Computed values

## copper hafnium molybdenum sulfide (CuHfMoS4) in Imma, #74
r²SCAN results
volume per atom: 19.1 Å^3/atom

## TaV2Al intermetallic in P4/mmm, #123
r²SCAN results
volume per atom: 15.6 Å^3/atom

## magnesium tin phosphide (MgSnP2) in P21/c, #14
r²SCAN results
volume per atom: 27.3 Å^3/atom

## nickel niobium oxide (NiNbO4) in C2/m, #12
r²SCAN results
volume per atom: 12.0 Å^3/atom

## PtInSi2 in P21/m
r²SCAN results
volume per atom: 19.0 Å^3/atom

## Cs5GeH3N2O3 in C2/m, #12
r²SCAN results
volume per atom: 21.6 Å^3/atom

## O4Y2 in C2/m, #12
r²SCANh results
volume per atom: 12.4 Å^3/atom
expt.: O4Y2 (P21/c): volume = 17.16 Å³/atom (diffraction)

## titanium vanadium oxide (Ti2VO6) in P21/c, #14
r²SCAN+U results
volume per atom: 10.1 Å^3/atom

## copper phosphide (CuP2) in P21/c, #14
r²SCAN+rVV10 results
volume per atom: 15.8 Å^3/atom
expt.: volume = 16.14 Å³/atom (diffraction)

## Nb2OTe2 in I4/mmm
r²SCAN+rVV10 results
volume per atom: 23.5 Å^3/atom

## zinc niobium telluride (Zn2Nb2Te5) in Fdd2, #43
r²SCAN+rVV10 results
volume per atom: 26.4 Å^3/atom

## As4O12Si in P21/c, #14
r²SCAN results
volume per atom: 10.0 Å^3/atom

## manganese oxide (MnO) in P63/mmc, #194
r²SCAN+U results
volume per atom: 11.0 Å^3/atom
expt.: MnO (Fm-3m): volume = 10.98 Å³/atom (diffraction)

## Ag6O9Se2 in Fm-3m, #225
HSE results
volume per atom: 15.3 Å^3/atom

## O8PbSe2Sr in I-4, #82
r²SCAN results
volume per atom: 14.1 Å^3/atom

## ZrRuS4 in Pnma, no spin
r²SCAN+rVV10 results
volume per atom: 18.7 Å^3/atom